DFT results

## InAlN₂ (indium aluminum nitride) (space group P4̄m2, no. 115), P = 3 GPa
PBEsol results
remark: without LO-TO splitting
highest Γ-point phonon frequency: 643 cm⁻¹

## S₂Te₃Zn₅ (space group Imm2, no. 44)
r2SCAN results
remark: without LO-TO splitting
highest Γ-point phonon frequency: 299 cm⁻¹

## W3Nb (space group Pmm2)
HSE06 results
remark: without LO-TO splitting
highest Γ-point phonon frequency: 279 cm⁻¹

## hexagonal-diamond Ge (space group P63/mmc), started as lonsdaleite
r2SCAN results
remark: without LO-TO splitting
highest Γ-point phonon frequency: 295 cm⁻¹
measured: highest zone-centre phonon = 299 cm⁻¹ (4-layer polytype, powder, Raman)

## Au2CdGeSeSTe2 (space group Cm)
MACE-MPA-0 (machine-learned potential) results
remark: without LO-TO splitting
highest Γ-point phonon frequency: 265 cm⁻¹

## Ca2CdIBr5 (space group Cm), +1.2% uniaxial strain along [010]
HSE06+D3(BJ) results
remark: without LO-TO splitting
highest Γ-point phonon frequency: 239 cm⁻¹

## MgAg₂SnS₄ (magnesium silver tin sulfide) (space group P4̄2m, no. 111)
PBEsol results
remark: without LO-TO splitting
highest Γ-point phonon frequency: 337 cm⁻¹

## half-Heusler TiIrSb (space group F-43m), at 2 GPa
HISS results
remark: without LO-TO splitting
highest Γ-point phonon frequency: 248 cm⁻¹